Computed values

SnSi3Ge4 (P-43m) was studied in GFN1-xTB (tight binding), where its transverse wave speed cT in a polycrystalline solid equals 2.755 km s⁻¹ and its ΘD (elastic) equals 317.7 K.
Ge2Si(100) (Pmn21) (7.8 Å slab, dangling bonds saturated with H) was studied in rev-vdW-DF2, where its valence band maximum below the vacuum level equals 4.6 eV.
L12 TiCo3(111) (film thickness 6.1 Å) was studied in PBEsol, where its maximum local spin moment equals 1.349 μ_B.
ScCoSn (Fmmm) was studied in LDA, where its theoretical energy gap equals 0.0 eV.
In at the Si position (In_Si) (next to 4 Ge) in SiGe (P-6m2) (doped with 25% indium) was studied in PBE (remark: doubtful), where its net spin magnetization integrated over the cell equals 0.186 μ_B and its maximum local spin moment equals 0.056 μ_B.
Within PBEsol, RbGdSe2(11-20) (R-3m) (film thickness 4.2 Å) is found to have a net spin moment of 1.8 μB per atom.
Within PBEsol, Cl at the O position (Cl_O) (site 2 of 4) in Ca2GeO4 (calcium orthogermanate) (P21/c) (1/16 substitution) is found to have a unit-cell parameter a of 5.934 Å, a b of 8.562 Å, a c-axis length of 9.220 Å, an avg. dopant–NN distance of 2.630 Å and a change in average atomic volume of 5.325 %.
Within r²SCAN, BeCd3Zn2S6 (P3m1) is found to have a unit-cell parameter a of 3.900 Å and a c-axis length of 19.61 Å.
Within HSE06@PBE, rock salt strontium sulfide(110) (film thickness 12.7 Å) is found to have a theoretical energy gap of 3.1 eV. In the lab, bulk SrS (rock salt, Fm-3m) shows a band gap of 4.3 eV (indirect).
Within r2SCAN+rVV10, Br at the Se position (Br_Se) (site 1 of 4) in TaNbS2Se2 (P3m1) (doped with 8.33% bromine) (remark: doubtful) is found to have a density of states N(E) averaged over approximately EF ± 0.4 eV of 0.627 states/eV per atom.
Within PBE, Ca at the Y position (Ca_Y) in La3Y (P63/mmc) (1/6 substitution) is found to have a unit-cell parameter a of 7.540 Å, a c-axis length of 6.001 Å, an average distance from the impurity site to the 12 nearest atoms of 3.794 Å and a change in average atomic volume of 0.835 %.
A sheet of ZrTiSnSe6 was studied in LDA, where its theoretical energy gap between occupied and unoccupied states equals 0.149 eV.
Within mBJ, hexagonal cadmium sulphide is found to have a theoretical maximum gap around the Fermi energy of 2.742 eV and a theoretical energy gap between occupied and unoccupied states of 2.742 eV. Measurements on it find a band gap of 2.4 eV (295 K).
A neutral O interstitial (O_i) in GeSiO4 (P-421m) (24-atom simulation cell) was studied in r2SCANh, where its theoretical maximum gap around the Fermi energy equals 4.681 eV and its theoretical energy gap between occupied and unoccupied states equals 4.681 eV.
A neutral missing Ge atom (v_Ge) in GeSi7 (P-43m) (32-atom simulation cell) was studied in PBE, where its theoretical energy gap between occupied and unoccupied states equals 0.000 eV.
Within LDA, a sheet of beta-gallium(II) sulfide (P63/mmc) (2-layer-thick film) is found to have a valence band maximum below the vacuum level of 6.0 eV. As measured, GaS (P63/mmc) has an ionisation energy of 6.5 eV (ultraviolet photoemission in ultrahigh vacuum).
hexagonal cadmium telluride was studied in PBE, where its volume equals 36 Å³ per atom. In the lab, CdTe (F-43m) shows a volume of 34.01 Å³/atom (diffraction).
Within WC, TiNbVTaO8 (Pm) is found to have a net spin moment of 0.2 μB per atom.
Within PBEsol, P substituting for C (site 3 of 4) in Si2CGe (P3m1) (1 in 12) is found to have a density of states N(E) averaged over approximately EF ± 0.4 eV of 0.197 states/eV per atom.
t-zirconium dioxide(100) (film thickness 5.4 Å) was studied in r²SCAN (remark: doubtful: it includes the strain energy of another functional's geometry), where its surface energy σ equals 1.9 J/m². In experiments on ZrO2 (tetragonal, P42/nmc), the mean surface energy is 0.9 J/m² (powder, nanostructure, surface enthalpy, nanocrystalline, area from XRD crystallite size, oxide melt solution calorimetry).
Within PBE+D4, a sheet of BiAlS3 (P3m1) (3-layer-thick film) is found to have a cleavage energy of 0.4 J/m².
MgZnO2 (Pmc21) was studied in PBE, where its average electronic part of the relative permittivity equals 3.692.
Within r²SCAN, a neutral missing Te atom (v_Te) (next to 4 Zn) in CdZn2Te3 (P3m1) (24-atom simulation cell) is found to have a mean outward relaxation of the nearest neighbours around the defect of -0.058 Å and a maximum atomic displacement in the host lattice of 1.097 Å.
Within HSE06, a neutral Cs interstitial (Cs_i) in hexagonal cesium magnesium chloride (P63/mmc) (30-atom simulation cell) is found to have a theoretical maximum gap around the Fermi energy of 4.642 eV, a theoretical energy gap between occupied and unoccupied states of 1.084 eV, a net spin magnetization integrated over the cell of 1 μ_B and a maximum local spin moment of 0.132 μ_B. When undoped CsMgCl3 (P63/mmc) is measured, the band gap is 8.5 eV.